Cs5P5Se12 [P-4] by r2SCAN+rVV10 => formation energy per atom -0.75 eV per atom
Na2O [Fm-3m] by GGA-PBE => formation energy per atom -1.20 eV per atom; vs lab value: formation enthalpy = -414.22 kJ/mol (298.15 K)
thallous oxide [R-3m] by revPBE (remark: it relaxed far from the starting structure) => formation energy per atom -0.52 eV per atom; vs lab value: formation enthalpy = -41.9 kcal/mol (298 K)
B2 AuY by B3LYP => formation energy per atom -0.99 eV per atom
Pb7O7BBr3 [C2/c] by BEEF-vdW (remark: it relaxed far from the starting structure) => formation energy per atom -1.36 eV per atom
B2 CoTi by PBE+D3 => formation energy per atom -0.42 eV per atom; vs lab value: formation enthalpy = -82.6 kJ/mol (298 K, direct synthesis calorimetry)
monoclinic silver(I) telluride by DFT-LDA => formation energy per atom -0.01 eV per atom; vs lab value: formation enthalpy = -37.2 kJ/mol (298 K)
neodymium tetraboride [P4/mbm] by r2SCAN0 => formation energy per atom -0.67 eV per atom; vs lab value: formation enthalpy = -266 kJ/mol (give or take 0.016, at 298 K)
Fe14Y2B [P42/mnm] by BLYP => formation energy per atom -0.14 eV per atom
CoSn-type PbRh by GGA-PBEsol => formation energy per atom -0.06 eV per atom; vs lab value: formation enthalpy = -0.171 eV/atom (high-temperature direct synthesis calorimetry)
vacancy-ordered double perovskite rubidium hexabromostannate [Fm-3m] by r2SCAN+D4 => formation energy per atom -1.39 eV per atom
hexagonal Laves phase zirconium dialuminide by GGA-PBE => formation energy per atom -0.54 eV per atom; vs lab value: formation enthalpy = -147 kJ/mol (298.15 K, value recommended from a review of earlier thermodynamic measurements)
wulfenite (PbMoO4) [I41/a] by optB86b-vdW => formation energy per atom -1.96 eV per atom; vs lab value: formation enthalpy = -1051.9 kJ/mol (wulfenite, 298.15 K)
Rb2Cu2TiS4 [P42/mcm] by RPBE => formation energy per atom -1.02 eV per atom
cadmoindite (cadmium indium sulfide) by vdW-DF3-opt2 => formation energy per atom -0.65 eV per atom
wurtzite-stannite MgCu2SiS4 by BLYP => formation energy per atom -0.77 eV per atom
CeRhAs [Pnma] by OFR2 => formation energy per atom -1.18 eV per atom
AgPdI3O9 [P-1] by vdW-DF3-opt2 => formation energy per atom -0.40 eV per atom
yttrium gallium garnet (Y3Ga5O12) by vdW-DF3-opt2 => formation energy per atom -2.74 eV per atom
AuCu3-type Pt3Lu by PBE+D3 => formation energy per atom -1.04 eV per atom
mercuric sulfate [Pmn21] by LAK => formation energy per atom -1.15 eV per atom; vs lab value: formation enthalpy = -704.2 kJ/mol (orthorhombic, 298 K)
ferric selenite [P63/m] by r2SCANh => formation energy per atom -1.16 eV per atom; vs lab value: Fe2(SeO3)3 (phase not stated): formation enthalpy = -1706.2 kJ/mol (298 K)
Cs4GeP4Se12 [Pca21] by HSE06+D3 => formation energy per atom -0.67 eV per atom
chromium(II) orthosilicate [Fddd] by vdW-DF-cx => formation energy per atom -2.02 eV per atom